First-principles data

crystal & space group & experiment & functional & remark & result \\
\hline
C$_{16}$H$_{13}$N$_{3}$O$_{5}$ & P2$_{1}$, monoclinic & - & HSE & - & calculated minimum direct band gap 3.07 eV; calculated energy gap including spin-orbit interaction 3.07 eV \\
V$_{2}$Cu$_{2}$O$_{7}$ & C2/c, monoclinic & - & HSE & - & calculated minimum direct band gap 3.07 eV \\
Rb$_{2}$GeSe$_{3}$ & C2/m, monoclinic & - & HSE & - & calculated minimum direct band gap 2.56 eV; calculated energy gap including spin-orbit interaction 2.44 eV \\
C$_{6}$H$_{10}$Ag$_{2}$I$_{2}$N$_{2}$S$_{2}$ & P-1, triclinic & - & HSE & - & calculated minimum direct band gap 2.10 eV; calculated energy gap including spin-orbit interaction 1.91 eV; calculated E$_{g}$^dir (with SOC) 1.97 eV \\
Ca2MnNbO6 & P21/m & - & HSE & - & calculated minimum direct band gap 2.39 eV \\
Bi$_{2}$Mn$_{3}$Ra$_{2}$O$_{2}$ & I4/mmm, tetragonal & - & HSE & - & calculated minimum direct band gap 0.94 eV \\
BaLaZrN3 & P21/m & - & r²SCAN & - & calculated minimum direct band gap 1.17 eV \\
VTlCs$_{2}$F$_{6}$ & R-3m, rhombohedral & - & HSE & - & calculated minimum direct band gap 3.71 eV; calculated energy gap including spin-orbit interaction 3.66 eV \\
double perovskite CaBa$_{2}$TeO$_{6}$ & - & - & HSE & - & calculated minimum direct band gap 5.22 eV; calculated energy gap including spin-orbit interaction 5.22 eV; calculated E$_{g}$^dir (with SOC) 5.22 eV \\
BaK$_{4}$Si$_{3}$O$_{9}$ & Ama2, orthorhombic & - & HSE & - & calculated minimum direct band gap 6.05 eV; calculated energy gap including spin-orbit interaction 6.04 eV \\
Mn$_{2}$Cu$_{5}$O$_{10}$ & P-1, triclinic & - & HSE & - & calculated minimum direct band gap 2.80 eV \\
ReNClF$_{5}$ & P2$_{1}$/m, monoclinic & - & HSE & - & calculated minimum direct band gap 3.16 eV; calculated energy gap including spin-orbit interaction 3.10 eV; calculated E$_{g}$^dir (with SOC) 3.10 eV \\
Pb$_{8}$O$_{14}$B$_{4}$ & Aea2, orthorhombic & - & HSE & - & calculated minimum direct band gap 3.61 eV; calculated energy gap including spin-orbit interaction 3.45 eV; calculated E$_{g}$^dir (with SOC) 3.45 eV \\
Ga$_{2}$MnSe$_{4}$ & I-42m, tetragonal & Ga2MnSe4 (I-4): band gap = 2.5 eV (single crystal, 298 K, optical absorption edge) & HSE & - & calculated minimum direct band gap 1.97 eV \\
KSn$_{4}$P$_{3}$O$_{12}$ & R3c, rhombohedral & - & HSE & - & calculated minimum direct band gap 4.80 eV; calculated energy gap including spin-orbit interaction 4.75 eV; calculated E$_{g}$^dir (with SOC) 4.75 eV \\
VLa$_{2}$LiO$_{6}$ & P-1, triclinic & - & HSE & - & calculated minimum direct band gap 4.48 eV; calculated energy gap including spin-orbit interaction 4.46 eV \\
Ra2H2Po & I4/mmm & - & HSE & - & calculated minimum direct band gap 2.25 eV; calculated energy gap including spin-orbit interaction 1.49 eV; calculated E$_{g}$^dir (with SOC) 1.52 eV \\
TiBiBO$_{5}$ & C2/c, monoclinic & - & HSE & - & calculated minimum direct band gap 3.31 eV; calculated energy gap including spin-orbit interaction 3.12 eV; calculated E$_{g}$^dir (with SOC) 3.12 eV \\
Cu$_{2}$BiO$_{4}$ & I4$_{1}$/a, tetragonal & - & GW (G0W0 from HSE06) & - & calculated minimum direct band gap 1.79 eV; quasiparticle weight at the valence band maximum 0.75; Z factor at the conduction band edge 0.73 \\
Dy$_{3}$NSe$_{3}$ & Pnma, orthorhombic & - & HSE & 4f levels left out & calculated minimum direct band gap 1.95 eV \\
CuBa$_{2}$O$_{2}$F$_{2}$ & I4/mmm, tetragonal & - & r2SCAN+U & - & calculated minimum direct band gap 1.22 eV \\
TaRhGaO$_{6}$ & P4$_{2}$nm, tetragonal & - & HSE & - & calculated minimum direct band gap 1.74 eV \\
Zr$_{3}$TeI$_{7}$ & P3m1, trigonal & - & HSE & - & calculated minimum direct band gap 1.58 eV; calculated energy gap including spin-orbit interaction 1.09 eV \\
CsNa3PbO4 & P-1 & - & HSE & - & calculated minimum direct band gap 3.03 eV; calculated energy gap including spin-orbit interaction 3.03 eV; calculated E$_{g}$^dir (with SOC) 3.03 eV \\